When a 2D form of 1T-hafnium disulfide in P-3m1 (4-layer stack) is calculated with HSE06 hybrid DFT, the electron affinity χ is 5.0 eV. We ran PBE+D3 on the K3Cl2Br (001) surface in Immm (20.7 Å thick) and found that its electron affinity χ is 1.4 eV. We ran DFT-LDA on the antifluorite potassium hexachloroplatinate (111) surface in Fm-3m (17.3 Å thick) and found that its electron affinity χ is 5.1 eV. When a (001)-oriented slab of hafnium oxide (roughly 8 Å in thickness, outermost Hf sites occupied by Zr) is calculated with DFT (PBEsol), the electron affinity χ is 2.0 eV. We ran DFT (PBE) on the lanthanum yttrium oxide (11-20) surface in P-3m1 (7.5 Å thick) and found that its electron affinity χ is 1.3 eV. We ran PBE+D3(BJ) on a 2D form of 4H-tin disulfide in P63mc (2-layer stack) and found that its electron affinity χ is 5.3 eV. Experimentally, SnS2 (P-3m1) has an electron affinity of 4.16 eV (single crystal, 300 K, slight surface contamination, possible band bending, XPS and IPES). We ran HSE06@PBE on the thortveitite-type cadmium pyroarsenate (110) surface (10.9 Å thick) and found that its electron affinity χ is 4.9 eV. When the (11-20) surface of ScAlN2 in P3m1 (6.7 Å film) is calculated with HSE06 hybrid DFT, the electron affinity χ is 1.8 eV. When the Cd3SSe2 (100) surface in Imm2 (4.3 Å thick) is calculated with DFT (PBE), the electron affinity χ is 3.9 eV. When the alpha-quartz germanium dioxide (0001) surface in P3121 (5.6 Å thick) is calculated with HSE06 hybrid DFT, the electron affinity χ is 5.5 eV. We ran DFT (PBEsol) on the (010) surface of orthorhombic CsPbBr3 in Pnma (9.1 Å film) and found that its electron affinity χ is 2.7 eV. When the cesium lithium chromate (110) surface in F-43m (11.6 Å thick) is calculated with PBE0 (remark: doubtful), the electron affinity χ is 3.1 eV. We ran PW91 on the clinoenstatite-type magnesium metagermanate (001) surface (5.1 Å thick) and found that its electron affinity χ is 3.4 eV. We ran r2SCAN+D3(BJ) on a sheet of WMoSe4 in Cm (1 layer) and found that its electron affinity χ is 3.8 eV. We ran DFT (PBEsol) on the CuPt-ordered In0.5Ga0.5P (11-20) surface in R3m (6.1 Å thick) and found that its electron affinity χ is 4.7 eV. When a 2D form of ordered In0.5Ga0.5Se in R3m (1-layer) is calculated with r2SCAN meta-GGA (remark: doubtful), the electron affinity χ is 4.3 eV. We ran r2SCAN meta-GGA on the CdHgSTe (11-20) surface in R3m (4.5 Å thick) and found that its electron affinity χ is 3.8 eV. We ran HSEsol on the InGa2As3 (100) surface in Imm2 (10.2 Å thick) and found that its electron affinity χ is 3.9 eV. When the (11-20) surface of ZnSiN2 in P3m1 (6.1 Å film) is calculated with revPBE+D3(BJ), the electron affinity χ is 3.9 eV. We ran DFT (PBE) on the TiSnS4 (110) surface in Imma (5.1 Å thick) and found that its electron affinity χ is 5.2 eV. When a (010) film of CsRbAu2Se2 (about 11 Å thick (on the ordered crystal's own axes), with K for the outermost Rb) is calculated with DFT (PBE), the electron affinity χ is 2.6 eV. We ran PBE0@PBE on the tetragonal silver gallium sulfide (110) surface (4.1 Å thick) and found that its electron affinity χ is 3.1 eV. We ran DFT-LDA on the (110) surface of MgZnO2 in P4/mmm (12.6 Å film) and found that its electron affinity χ is 3.3 eV. We ran optB88-vdW on the ordered Sn0.5Ge0.5N (010) surface in Ima2 (11.5 Å thick) and found that its electron affinity χ is 3.9 eV. We ran rSCAN on a 2D form of InGaSTe (remark: doubtful) and found that its electron affinity χ is 3.8 eV. When the (110) surface of schiavinatoite (BNbO4) (6.6 Å thick) is calculated with DFT (PBE), the electron affinity χ is 5.2 eV. We ran HSE06@PBE on the (0001) surface of β-Ge3N4 in P63/m (7.7 Å film) and found that its electron affinity χ is 4.7 eV. When a 2D form of Janus PtSSe (1-layer) is calculated with DFT (PBEsol) (remark: doubtful), the electron affinity χ is 4.2 eV. We ran DFT (PBEsol) on the 3C-gallium phosphide (110) surface (7.8 Å thick) and found that its electron affinity χ is 4.2 eV. In experiments on the (110) surface of GaP (F-43m), the electron affinity is 3.74 eV ((110) face, photoemission ionisation energy less the band gap). When a 2D form of ThTe2I2 in C2/m (3-layer stack) is calculated with rVV10, the electron affinity χ is 4.7 eV. We ran DFT (PBE) on the ordered LiCl0.75Br0.25 (010) surface in C2/m (9.1 Å thick) and found that its electron affinity χ is 1.8 eV. We ran DFT-LDA on the (10-10) surface of wurtzite GeC in P63mc (14.0 Å film, hydrogen-capped) and found that its electron affinity χ is 1.9 eV.